DFT results

When HfGe$_4$SiN$_8$ (space group R3m) (+1.6% equibiaxial strain in (10-10)) is calculated with DFT (PBEsol), the atomic volume is 10.5 Å³/atom.
We ran DFT (PBEsol) on pyrochlore Cd$_2$Os$_2$O$_7$ and found that its atomic volume is 11.9 Å³/atom.
When PtHg4 (space group Im-3m) is calculated with r2SCAN meta-GGA, the atomic volume is 25.0 Å³/atom. Measurements on PtHg4 (Im-3m) find a volume of 23.67 Å³/atom (diffraction).
When Ir$_2$Co$_3$ intermetallic (space group Immm) (-0.75% equibiaxial strain in (001)) is calculated with CHGNet 0.3.0 (machine-learned potential), the atomic volume is 12.2 Å³/atom.